Computed values

When cubic SrTiO3 ((001)-plane biaxial strain: +0.8%) is calculated with PET-OMAD-S (machine-learned potential), the average volume per atom is 12 Å^3/atom. Measurements on unstrained SrTiO3 (Pm-3m) find a volume of 11.91 Å³/atom (diffraction). We ran r2SCAN on tetragonal In4P3As (I-42m) and found that its average volume per atom is 26 Å^3/atom. When rhombohedral YLuSbBi (R3m) is calculated with MACE-MPA-0 (machine-learned potential) (remark: without LO-TO splitting), the highest phonon wavenumber at q = 0 (without LO–TO splitting) is 149 1/cm. When hexagonal Al3V3N8 (P-6) (shear strain of +2.25% between the [1-100] and [0001] directions) is calculated with LDA, the energy difference ΔE with respect to the unstrained lattice is 0.827 meV/atom and the shear component of the stress tensor is 0.968 GPa. When tetragonal ZrNiSi2 (P4/mmm) is calculated with PBE, the lattice parameter a is 3.946 Å, the c is 3.753 Å, the density is 5.856 g/cm³ and the nearest-neighbor distance averaged over all atoms is 2.723 Å. When monoclinic CoV2Se4 (C2/m) (uniaxial [100] strain of +2%) is calculated with rev-vdW-DF2, the density of electronic states g(E) within roughly 0.2 eV on either side of the Fermi level is 0.790 states/eV per atom. We ran PBE on α-Ta2C (P-3m1) ((0001)-plane biaxial strain: +2.4%) (remark: doubtful: it includes the strain energy of another functional's geometry) and found that its energy difference ΔE with respect to the unstrained lattice is 8.308 meV/atom. When cubic WS3 (Pm-3m) ((111)-plane biaxial strain: -2.4%) is calculated with PET-OMAD-S (machine-learned potential), the average volume per atom is 25 Å^3/atom. We ran HSE06 on orthorhombic W3MoO12 (Pmm2) (uniaxial [010] strain of -1.5%) (remark: doubtful: it includes the strain energy of another functional's geometry) and found that its energy difference ΔE with respect to the unstrained lattice is 0.123 meV/atom. We ran PBEsol on tetragonal RbN3 (P4/mmm) and found that its elastic modulus C13 is 11.26 GPa, its elastic modulus C33 is 70.80 GPa, its elastic modulus C44 is 1.29 GPa and its VRH Poisson's ratio is 0.366. We ran PBEsol on rhombohedral NaAsF6 and found that its total (electronic + ionic) dielectric constant is 4. We ran optB86b-vdW+U on rhombohedral BaTiO3 (biaxially strained by +1.6% in the (0001) plane, cell otherwise fixed) (remark: doubtful) and found that its calculated smallest direct gap is 2.242 eV. Experiment gives unstrained BaTiO3 (tetragonal, P4mm) a smallest direct gap of 3.05 eV (single crystal, 298 K, from k^2 extrapolation, optical absorption edge).